ordered Mg0.5Cd0.5WO3 (Pmn21, no. 31), (010) plane strained biaxially by -2.4%; PBEsol; lattice constant a: 7.031 Å; lattice constant b: 5.578 Å; lattice constant c: 5.398 Å; density: 9.418 g/cm³; mean distance to the nearest neighbour: 2.004 Å; shortest distance from Mg to its first shell of neighbours: 1.935 Å
cubic BaZrO3 (Pm-3m), -1.5% biaxial strain in the (001) plane; RPBE; energy relative to the unstrained cell: 7.014 meV/atom; mean in-plane stress, positive in tension: -4.864 GPa
As2AuK5 (P63/mmc, no. 194), (10-10) plane strained biaxially by +1.6%; PBEsol (remark: doubtful: the gap is so narrow that the bands may be inverted); hole mass (harmonic mean over directions): 2.287 m_e
h-boron nitride (P63/mmc, no. 194), (0001) plane strained biaxially by +2.4%; rev-vdW-DF2; volume: 9.4 Å³/atom [experiment: unstrained BN (P63/mmc): volume = 9.04 Å³/atom (diffraction)]
Co2AgCu (Cm); r2SCAN; density of states within about 0.2 eV of the Fermi level: 0.638 states/eV per atom; mean Fermi velocity: 3.651 10⁵ m/s; spin polarisation near the Fermi level: -57.86 %; largest spin moment on one atom: 1.943 μB
Na3AsS4 (P-421c); PBEsol; electron effective mass: 0.62 m_e
Pb3Si7 (I-4m2, no. 119); PBEsol; density of states within about 0.2 eV of the Fermi level: 0.323 states/eV per atom
Na2CO3 (C2/m), +0.75% biaxial strain in the (001) plane; r2SCAN; lowest optical phonon at the zone centre (negative if imaginary): -56.46 cm⁻¹; mean electronic relative permittivity: 2.269; long-wavelength refractive index (mean over directions): 1.506 [experiment: unstrained Na2CO3 (C2/m): refractive index = 1.535 (powder)]